According to r2SCAN meta-GGA, a neutral Li interstitial in Sr2CoNbO6 [Fm-3m] (40-atom cell) (remark: doubtful: the cells may be in different spin or electronic states, so their differences needn't come from the stated change) has a calculated largest spacing between adjacent energy levels near the Fermi level of 0.485 eV and a calculated gap between the highest occupied and lowest unoccupied levels of 0.000 eV.
At the HSE06 hybrid DFT level, hydrogen on the oxygen site (site 7 of 8) in triclinic ZrSrP2O8 [P-1] (substitution level 1/32) shows a calculated largest spacing between adjacent energy levels near the Fermi level of 4.279 eV, a calculated gap between the highest occupied and lowest unoccupied levels of 1.811 eV, a net spin magnetisation per cell of 1 μB and a largest on-site spin moment of 0.413 μB.
At the r²SCAN+rVV10 level, manganese on the chromium site in trigonal CrMgRbF6 [P312] (substitution level 1/6) shows a calculated largest spacing between adjacent energy levels near the Fermi level of 1.688 eV and a calculated gap between the highest occupied and lowest unoccupied levels of 1.131 eV.
According to HSE06 hybrid DFT, Ag substituting for Pb in PbTi3O7 [P21/m] (1 in 4) has a calculated largest spacing between adjacent energy levels near the Fermi level of 1.852 eV, a calculated gap between the highest occupied and lowest unoccupied levels of 0.940 eV, a net spin magnetisation per cell of 1 μB and a largest on-site spin moment of 0.522 μB.
At the r2SCAN meta-GGA level, O substituting for F (site 1 of 6) in MgScAg2F7 [Imm2] (1 in 28) (remark: doubtful) shows a calculated largest spacing between adjacent energy levels near the Fermi level of 1.417 eV.
According to LC-ωPBE, orthorhombic Pb4Se3Te [Cmmm] has a calculated largest spacing between adjacent energy levels near the Fermi level of 4.373 eV and a calculated gap between the highest occupied and lowest unoccupied levels of 4.373 eV.
At the HSE06 hybrid DFT level, aluminum on the cadmium site (site 3 of 3) in monoclinic Cd3AsI3 [Pm] (substitution level 1/12) shows a calculated largest spacing between adjacent energy levels near the Fermi level of 1.808 eV and a calculated gap between the highest occupied and lowest unoccupied levels of 0.000 eV.
According to DD-RSH-CAM, indium on the tin site in tetragonal SnGeO2 [P4/nmm] (substitution level 1/8) (remark: doubtful) has a calculated largest spacing between adjacent energy levels near the Fermi level of 0.449 eV.
According to r²SCAN+D3(BJ)-ATM, rhombohedral Al3In5As8 [R3m] has a calculated largest spacing between adjacent energy levels near the Fermi level of 0.761 eV and a calculated gap between the highest occupied and lowest unoccupied levels of 0.761 eV.
According to HSEsol, a neutral Ca-on-Sb antisite in Ca2MnSbO6 [C2/m] (40-atom cell) (remark: not the ground state; doubtful) has a calculated largest spacing between adjacent energy levels near the Fermi level of 0.941 eV.
According to HSE06 hybrid DFT, sulfur on the oxygen site (site 3 of 4) in triclinic Na2H2Ni3P2O10 [P-1] (substitution level 1/20) has a calculated largest spacing between adjacent energy levels near the Fermi level of 4.240 eV, a calculated gap between the highest occupied and lowest unoccupied levels of 4.240 eV, a net spin magnetisation per cell of 12 μB and a largest on-site spin moment of 1.748 μB.
According to HSE06 hybrid DFT, Y2MnZrS6 [R3] has a calculated largest spacing between adjacent energy levels near the Fermi level of 2.557 eV, a calculated gap between the highest occupied and lowest unoccupied levels of 2.557 eV and a largest on-site spin moment of 4.499 μB.
According to HSE06 hybrid DFT, antimony on the phosphorus site (site 1 of 7) in monoclinic AlGa7P7As [Cm] (substitution level 1/14) has a calculated largest spacing between adjacent energy levels near the Fermi level of 1.703 eV and a calculated gap between the highest occupied and lowest unoccupied levels of 1.703 eV.
At the vdW-DF-C09 level, GaAs [P42/mnm] shows a calculated largest spacing between adjacent energy levels near the Fermi level of 0.480 eV and a calculated gap between the highest occupied and lowest unoccupied levels of 0.480 eV. In the lab, GaAs (phase not stated) shows a band gap of 1.4 eV (cesiated surface).
At the r²SCANh level, orthorhombic Al2BaS2Se2 [Cccm] shows a calculated largest spacing between adjacent energy levels near the Fermi level of 4.343 eV and a calculated gap between the highest occupied and lowest unoccupied levels of 4.343 eV.
According to optPBE-vdW, nickel on the iron site in monoclinic H2FePO5 [C2/c] (substitution level 1/4) (remark: not the ground state) has a calculated largest spacing between adjacent energy levels near the Fermi level of 0.269 eV and a calculated gap between the highest occupied and lowest unoccupied levels of 0.269 eV.
At the M05-2X level, ilmenite-type lithium niobate [R-3] shows a calculated largest spacing between adjacent energy levels near the Fermi level of 8.858 eV and a calculated gap between the highest occupied and lowest unoccupied levels of 8.858 eV. In the lab, LiNbO3 (R3c) shows a band gap of 4.0 eV (approximate).
According to HSE06 hybrid DFT, indium on the gallium site (next to 4 As) in tetragonal Al3Ga3P4As2 [P-4m2] (substitution level 1/12) has a calculated largest spacing between adjacent energy levels near the Fermi level of 2.069 eV and a calculated gap between the highest occupied and lowest unoccupied levels of 2.069 eV.
At the HISS+SOC level, Au substituting for Ag in AgCd2InSe4 [I-42m] (1 in 4) shows a calculated largest spacing between adjacent energy levels near the Fermi level of 1.336 eV and a calculated gap between the highest occupied and lowest unoccupied levels of 1.336 eV.
At the DFT (PBEsol) level, sodium on the copper site in stannite SnCdCu2Te4 (substitution level 1/8) shows a calculated largest spacing between adjacent energy levels near the Fermi level of 0.340 eV and a calculated gap between the highest occupied and lowest unoccupied levels of 0.000 eV.
At the r²SCAN+D3(BJ) level, H substituting for O (site 4 of 5) in Sr2Ta2O7 [Cmcm] (1 in 28) shows a calculated largest spacing between adjacent energy levels near the Fermi level of 3.417 eV and a calculated gap between the highest occupied and lowest unoccupied levels of 0.000 eV. When undoped Sr2Ta2O7 (Cmcm) is measured, the band gap is 4.6 eV.
At the r²SCAN0 level, a neutral gallium vacancy defect (site 1 of 6) in monoclinic AlGa6N7 [Cm] (supercell size: 28 atoms) (remark: doubtful: the moment doesn't fit the electron count, so bands are partly filled on this k-mesh) shows a calculated largest spacing between adjacent energy levels near the Fermi level of 1.020 eV, a calculated gap between the highest occupied and lowest unoccupied levels of 0.000 eV, a net spin magnetisation per cell of 2 μB and a largest on-site spin moment of 0.612 μB.
At the HSE06 hybrid DFT level, I substituting for Se (site 3 of 3) in Mg3Zn5S5Se3 [P3m1] (1 in 12) shows a calculated largest spacing between adjacent energy levels near the Fermi level of 2.354 eV and a calculated gap between the highest occupied and lowest unoccupied levels of 0.000 eV.
At the HSE06 hybrid DFT level, oxygen on the fluorine site (2-fold site) in orthorhombic AlKRbF5 [Pmmm] (substitution level 1/20) shows a calculated largest spacing between adjacent energy levels near the Fermi level of 3.863 eV, a calculated gap between the highest occupied and lowest unoccupied levels of 3.464 eV, a net spin magnetisation per cell of 1 μB and a largest on-site spin moment of 0.810 μB.
According to HSE06 hybrid DFT, Rh substituting for Ga in chalcopyrite AgGaSe2 [I-42d] (1 in 10) has a calculated largest spacing between adjacent energy levels near the Fermi level of 0.442 eV and a calculated gap between the highest occupied and lowest unoccupied levels of 0.111 eV. When undoped AgGaSe2 (chalcopyrite, I-42d) is measured, the band gap is 1.83 eV (300 K).
At the DD-r²SCANH level, Li3AlGa2O6 [Cm] shows a calculated largest spacing between adjacent energy levels near the Fermi level of 4.499 eV and a calculated gap between the highest occupied and lowest unoccupied levels of 4.499 eV.
At the HSE06 hybrid DFT level, a neutral chlorine vacancy defect (4-fold site) in rhombohedral Na2KSbCl6 [R3] (supercell size: 30 atoms) (remark: doubtful) shows a calculated largest spacing between adjacent energy levels near the Fermi level of 1.859 eV.
At the HSE06 hybrid DFT level, Cu substituting for Nb in Ca2Nb2O7 [Fd-3m] (1 in 8) (remark: doubtful) shows a calculated largest spacing between adjacent energy levels near the Fermi level of 1.820 eV, a net spin magnetisation per cell of 0.000 μB and a largest on-site spin moment of 1.160 μB. When undoped Ca2Nb2O7 (phase not stated) is measured, the band gap is 4.3 eV (powder).
At the r2SCAN meta-GGA level, Hg substituting for Zn in BeZnSi2As4 [I-4] (1 in 4) shows a calculated largest spacing between adjacent energy levels near the Fermi level of 1.364 eV and a calculated gap between the highest occupied and lowest unoccupied levels of 1.364 eV.
At the HSE06 hybrid DFT level, Ag substituting for Cu in Cu2ZnSiS3Se [Cm] (1 in 8) shows a calculated largest spacing between adjacent energy levels near the Fermi level of 2.254 eV and a calculated gap between the highest occupied and lowest unoccupied levels of 2.254 eV.
According to HSE06 hybrid DFT, arsenic on the sulfur site (site 1 of 3) in monoclinic Sn2K2S5 [C2/c] (substitution level 1/20) (remark: doubtful) has a calculated largest spacing between adjacent energy levels near the Fermi level of 1.503 eV. Experimentally, undoped Sn2K2S5 (monoclinic, C2/c) has a band gap of 2.36 eV.
According to DD-r²SCANH, tetragonal cuprous aluminum tetrachloride [I-4] has a calculated largest spacing between adjacent energy levels near the Fermi level of 6.956 eV and a calculated gap between the highest occupied and lowest unoccupied levels of 6.956 eV. When CuAlCl4 (P-42c) is measured, the optical gap is 4.3 eV (powder, diffuse reflectance edge).